Simulation summary

With DFT (PBEsol), we obtain for ZrRuCo4 [F-43m] (+1% biaxial strain in the (001) plane) a density of 9.423 g/cm³, a mean distance to the nearest neighbour of 2.488 Å, a shortest distance from Co to its first shell of neighbours of 2.355 Å, a longest distance from Co to its first shell of neighbours of 2.389 Å and a strain normal to the (001) plane of -0.986 %. With r2SCAN+rVV10, we obtain for Tl₂Sc₂Bi₂S [No. 139] a density of 7.622 g/cm³, a mean distance to the nearest neighbour of 2.871 Å, a lattice constant a of 4.877 Å, a lattice constant c of 17.38 Å and a mean distance from the Tl site to its 5 nearest neighbours of 3.535 Å. With r2SCAN meta-GGA, we obtain for Y₃Cu₄Al₂ [No. 12] a density of 5.572 g/cm³, a mean distance to the nearest neighbour of 2.640 Å, a lattice constant a of 10.66 Å, a lattice constant b of 4.273 Å, a lattice constant c of 8.190 Å and a β of the conventional cell of 113.3 °. With DFT (PBEsol), we obtain for Mo₃PtNi₂ [No. 65] a density of 12.28 g/cm³, a mean distance to the nearest neighbour of 2.603 Å, a lattice constant a of 3.725 Å, a lattice constant b of 11.06 Å, a lattice constant c of 3.940 Å and a mean distance from the Mo site to its 12 nearest neighbours of 2.677 Å. Calculations on YNi₅Al₂ [No. 139] with r2SCAN meta-GGA yield a density of 7.006 g/cm³, a mean distance to the nearest neighbour of 2.500 Å, a lattice constant a of 3.876 Å, a lattice constant c of 13.77 Å and a mean distance from the Ni site to its first shell of neighbours of 2.685 Å. Calculations on Ag2CuAsSe4 [Ama2] with DFT (PBEsol) yield a density of 5.988 g/cm³, a mean distance to the nearest neighbour of 2.416 Å, a lattice constant a of 9.116 Å, a lattice constant b of 8.188 Å and a lattice constant c of 9.957 Å. Calculations on Zr₂Co₃NiSi₄ [No. 21] with r2SCAN meta-GGA yield a density of 6.579 g/cm³, a mean distance to the nearest neighbour of 2.359 Å, a lattice constant a of 5.273 Å, a lattice constant b of 9.632 Å, a lattice constant c of 5.271 Å and a mean distance from the Zr site to its 16 nearest neighbours of 2.965 Å. With DFT (PBEsol), we obtain for Mg₃Cd₂ZnO₆ [No. 156] a density of 4.787 g/cm³, a mean distance to the nearest neighbour of 2.015 Å, a lattice constant a of 3.354 Å, a lattice constant c of 16.35 Å and a mean distance from the O site to its 4 nearest neighbours of 2.055 Å. Calculations on MgCoSn₂ [No. 63] with r2SCAN meta-GGA yield a density of 6.987 g/cm³, a mean distance to the nearest neighbour of 2.668 Å, a lattice constant a of 3.950 Å, a lattice constant b of 9.912 Å, a lattice constant c of 7.787 Å and a mean distance from the Co site to its 9 nearest neighbours of 2.727 Å. With DFT (PBEsol), we obtain for Na2ScInCl6 [R3] (R3 order with 38% unlike pairs) a density of 2.630 g/cm³, a mean distance to the nearest neighbour of 2.597 Å, a lattice constant a of 7.086 Å and a lattice constant c of 36.46 Å. With r2SCAN meta-GGA, we obtain for CoPtNi₃Al₅ [No. 107] a density of 7.696 g/cm³, a mean distance to the nearest neighbour of 2.469 Å, a lattice constant a of 4.028 Å and a lattice constant c of 30.05 Å. Calculations on D03 Fe₃Ge (+2% biaxial strain in the (110) plane) with DFT (PBEsol) yield a density of 8.703 g/cm³, a mean distance to the nearest neighbour of 2.432 Å, a shortest distance from Ge to its first shell of neighbours of 2.431 Å, a longest distance from Ge to its first shell of neighbours of 2.489 Å and a strain normal to the (110) plane of -1.494 %. With DFT (PBEsol), we obtain for USb2 [P4/nmm] (remark: not the ground state) a density of 10.39 g/cm³, a mean distance to the nearest neighbour of 3.049 Å, a lattice constant a of 4.250 Å, a lattice constant c of 8.523 Å and a mean distance from the Sb site to its first shell of neighbours of 3.093 Å. When it is measured, the density is 10.04 g/cm³ (tetragonal) and a = 4.27, c = 8.75 Å (Fe2As type, x-ray diffraction). With r2SCAN meta-GGA, we obtain for HfZrAg [No. 129] a density of 10.04 g/cm³ and a mean distance to the nearest neighbour of 2.998 Å. With r2SCAN meta-GGA, we obtain for LaAgZn₂ [No. 225] a density of 7.595 g/cm³, a mean distance to the nearest neighbour of 2.993 Å, a lattice constant a of 6.912 Å and a mean distance from the La site to its 8 nearest neighbours of 2.993 Å. With HSE06 hybrid DFT, we obtain for Cd₂SiGeO₆ [No. 148] (R-3 order with 100% unlike pairs) a density of 6.437 g/cm³, a mean distance to the nearest neighbour of 1.891 Å, a lattice constant a of 5.001 Å and a lattice constant c of 30.13 Å. With HSE06 hybrid DFT, we obtain for CsInS₂ [No. 166] a density of 4.809 g/cm³, a mean distance to the nearest neighbour of 2.867 Å, a lattice constant a of 3.957 Å, a lattice constant c of 23.82 Å and a mean distance from the In site to its 6 nearest neighbours of 2.675 Å. Calculations on MnFe₄Pt₃ [No. 25] with DFT (PBEsol) (remark: not the ground state; doubtful) yield a density of 14.01 g/cm³, a mean distance to the nearest neighbour of 2.527 Å, a lattice constant a of 2.660 Å, a lattice constant b of 8.455 Å, a lattice constant c of 4.554 Å and a mean distance from the Pt site to its 12 nearest neighbours of 2.647 Å. With r2SCAN meta-GGA, we obtain for ZnRh₇ [No. 225] a density of 11.93 g/cm³, a mean distance to the nearest neighbour of 2.684 Å, a lattice constant a of 7.590 Å and a mean distance from the Zn site to its 12 nearest neighbours of 2.684 Å. With rVV10, we obtain for HfWS₂Se₂ [No. 164] a density of 7.383 g/cm³, a mean distance to the nearest neighbour of 2.577 Å, a lattice constant a of 3.541 Å, a lattice constant c of 12.10 Å and a mean distance from the W site to its 6 nearest neighbours of 2.606 Å. Calculations on AuRhS2 [P2/c] with DFT (PBEsol) yield a density of 8.396 g/cm³, a mean distance to the nearest neighbour of 2.314 Å, a lattice constant a of 6.756 Å, a lattice constant b of 3.527 Å, a lattice constant c of 6.111 Å and a β of the conventional cell of 98.61 °. With r2SCAN meta-GGA, we obtain for Cd₂PbO₄ [No. 55] a density of 8.694 g/cm³, a mean distance to the nearest neighbour of 2.210 Å, a lattice constant a of 5.710 Å, a lattice constant b of 9.983 Å, a lattice constant c of 3.324 Å and a mean distance from the Pb site to its 6 nearest neighbours of 2.195 Å. When it is measured, a = 5.671, b = 9.902 Å (on the paper's own axes). With r2SCAN meta-GGA, we obtain for HgAl₄P₄Te [No. 160] a density of 4.078 g/cm³, a mean distance to the nearest neighbour of 2.413 Å, a lattice constant a of 3.961 Å, a lattice constant c of 50.36 Å and a mean distance from the Al site to its 4 nearest neighbours of 2.412 Å. With r2SCAN meta-GGA, we obtain for Ti₄CN [No. 65] a density of 4.728 g/cm³, a mean distance to the nearest neighbour of 2.091 Å, a lattice constant a of 7.039 Å, a lattice constant b of 7.041 Å, a lattice constant c of 3.083 Å and a mean distance from the Ti site to its 3 nearest neighbours of 2.098 Å. Calculations on GaCl₂ [No. 8] with r2SCAN+rVV10 yield a density of 2.832 g/cm³, a mean distance to the nearest neighbour of 2.337 Å, a lattice constant a of 7.768 Å, a lattice constant b of 9.213 Å, a lattice constant c of 6.025 Å and a β of the conventional cell of 130.1 °. In experiments on GaCl2 (orthorhombic, Pnna), the density is 2.74 g/cm³ (298 K). With HSE06 hybrid DFT, we obtain for SrCdTi2N4 [P4mm] a density of 5.348 g/cm³, a mean distance to the nearest neighbour of 2.015 Å, a lattice constant a of 3.773 Å, a lattice constant c of 7.676 Å and a mean distance from the Cd site to its 5 nearest neighbours of 2.604 Å. Calculations on ZrTaV₆ [No. 38] with r2SCAN meta-GGA yield a density of 7.949 g/cm³, a mean distance to the nearest neighbour of 2.583 Å, a lattice constant a of 4.318 Å, a lattice constant b of 6.300 Å, a lattice constant c of 8.874 Å and a mean distance from the V site to its first shell of neighbours of 2.830 Å. Calculations on HfWO₄ [No. 12] with r2SCAN meta-GGA yield a density of 8.820 g/cm³, a mean distance to the nearest neighbour of 1.971 Å, a lattice constant a of 12.82 Å, a lattice constant b of 4.017 Å, a lattice constant c of 6.608 Å and a β of the conventional cell of 109.4 °. Calculations on Mo3Pt5 [Pmm2] with r2SCAN meta-GGA yield a density of 17.11 g/cm³, a mean distance to the nearest neighbour of 2.664 Å, a lattice constant a of 3.948 Å, a lattice constant b of 5.500 Å, a lattice constant c of 5.645 Å and a mean distance from the Pt site to its 12 nearest neighbours of 2.797 Å. Calculations on MnRh₅Ag₂ [No. 139] with DFT (PBEsol) (remark: not the ground state) yield a density of 11.60 g/cm³, a mean distance to the nearest neighbour of 2.623 Å, a lattice constant a of 3.813 Å, a lattice constant c of 15.47 Å and a mean distance from the Ag site to its 12 nearest neighbours of 2.790 Å. With r2SCAN meta-GGA, we obtain for AgAlGeS₄ [No. 1] a density of 3.524 g/cm³, a mean distance to the nearest neighbour of 2.236 Å, a lattice constant a of 6.390 Å, a lattice constant b of 6.404 Å and a lattice constant c of 12.63 Å. With r2SCAN meta-GGA, we obtain for SrCaRu2O6 [C2/m] a density of 6.126 g/cm³, a mean distance to the nearest neighbour of 2.076 Å, a lattice constant a of 9.885 Å, a lattice constant b of 3.181 Å, a β of the conventional cell of 90.19 ° and a mean distance from the Ru site to its 6 nearest neighbours of 2.003 Å.